r²SCAN predicts that Mo5Ir3Ni2 intermetallic (Cm, monoclinic) (external pressure of 10 GPa) has a cell volume per atom of 14 Å³/atom. LDA predicts that HfNi6Ge6 (P6/mmm) (+1.5% biaxial strain in the (0001) plane, other dimensions held) has a N(E) within ~0.4 eV of EF of 0.601 states/eV per atom. LDA+U predicts that cesium thallium chromium fluoride (Cs2TlCrF6) (Fm-3m, cubic) has a bulk modulus K of 52 GPa. MS0 predicts that RhBaSbO6 (P-31c, trigonal) (remark: doubtful: it includes the strain energy of another functional's geometry) has a formation energy of -1.7 eV atom⁻¹. HSE06 predicts that H4CrO2I2 (Pmna, orthorhombic) (external pressure of 2.5 GPa) has an energy at which optical absorption first reaches 10 per micrometre of 2.910 eV, a reflectivity at 589 nm of 11.76 %, a real refractive index (589 nm) of 2.044, an absorption index k at 589 nm of 0.000, a real refractive index (193 nm) of 2.411 and an absorption index k at 193 nm of 0.562. rVV10 predicts that NbMo2S3Te2Se (Cm) has a formation energy of -0.7 eV atom⁻¹. HSE06+D3 gives CuNCO (P2_1/m, monoclinic) (biaxial ε∥ = +0.75%, (001) plane) a theoretical energy band gap of 4.5 eV. vdW-DF predicts that Mn4Pd4Pt5 intermetallic (I4/m, tetragonal) (remark: doubtful: it includes the strain energy of another functional's geometry) has a formation energy of -0.3 eV atom⁻¹. rVV10 gives C8H10N2O6 (P1, triclinic) (under uniaxial strain of -2.4% in the [100] direction) (remark: doubtful: the cell isn't fully relaxed) a cell volume per atom of 9 Å³/atom. Experimentally, unstrained C8H10N2O6 (P1) has a volume of 9.63 Å³/atom (293 K, diffraction). PBEsol gives barium strontium ruthenium oxide (Ba2SrRuO6) (Fm-3m, cubic) a bulk modulus K of 114 GPa. SevenNet-0 (machine-learned potential) gives Ti8Pt (I4/mmm) (remark: doubtful: it relaxed to a cell whose proportions differ from the given one's by over 8%) a lowest zone-center optical phonon frequency (negative if imaginary) of 55.27 cm-1. HSE06 gives TlNa2PSe4 (I-42m, tetragonal) a density ρ of 4.299 g/cm^3, a mean nearest-neighbour distance of 2.530 Å, a lattice parameter along the a axis of 7.441 Å, a length of lattice vector c of 8.332 Å and a d_avg (Se site to first-shell neighbours) of 2.204 Å. PBEsol+DMFT predicts that WCrNi6 intermetallic (Pmm2, orthorhombic) (under uniaxial strain of -1% in the [010] direction) has a largest paramagnetic-state d-shell local moment at long times of 1.667 μB, a highest instantaneous on-site magnetic moment of the d electrons of 2.627 μB and a quasi-particle mass in units of the bare band mass of 2.043. r²SCAN gives CaLiGa3 intermetallic (I-4m2, tetragonal) (under uniaxial strain of -4.5% in the [100] direction, other dimensions fixed) a mean nearest-neighbour distance of 2.627 Å, a d_min(Ga–first shell) of 2.461 Å and a maximum first-shell Ga–neighbour separation r_max of 2.573 Å. PBEsol predicts that NiAgGa4 intermetallic (P4/mmm, tetragonal) has a cell volume per atom of 17 Å³/atom. PET-OMat-S (machine-learned potential) gives Au2SnSb (Pmc21) an isotropic shear modulus μ (Hill approximation) of 15.67 GPa, a Young's modulus (Voigt–Reuss–Hill average) of 44.02 GPa, a νH of 0.405, a vL (polycrystal) of 2.927 km/s, a polycrystalline transverse sound velocity of 1.171 km/s and a Debye temperature from elastic constants of 138.8 K. PET-OMAD-S (machine-learned potential) predicts that MgAgCl3 (P21/m) has a lowest zone-center optical phonon frequency (negative if imaginary) of 20.79 cm-1. r²SCAN+rVV10 predicts that ZrNb4STe9 (Cm, monoclinic) has a d_avg (Nb site to first-shell neighbours) of 2.789 Å. AM05 predicts that Ir2Rh4Al3Sn3 intermetallic (Pmmm, orthorhombic) has a N(E) within ~0.4 eV of EF of 0.409 states/eV per atom. HSE06 gives manganese sulfide (MnS2) (Fd-3m, cubic) a largest on-site spin moment of 3.491 μB. In the lab, MnS2 (pyrite, Pa-3) shows an ordered moment of 5 μB (for Mn). PBEsol predicts that Sr2ZnAg4Ga3 intermetallic (P-4m2, tetragonal) has a N(E) within ~0.2 eV of EF of 0.524 states/eV per atom. LDA gives β-PbO a theoretical energy band gap of 2.0 eV. When it is measured, the band gap is 2.8 eV (massicot). HSE06 predicts that TaPt6Pb (Amm2) (+1% biaxial strain in the (100) plane, other dimensions held) has a N(E) within ~0.4 eV of EF of 0.372 states/eV per atom. HSE06 gives La2Co4MgZn intermetallic (Amm2, orthorhombic) a N(E) within ~0.2 eV of EF of 0.497 states/eV per atom, a spin polarisation of the electronic states near the Fermi level of 20.14 % and a largest on-site spin moment of 2.102 μB.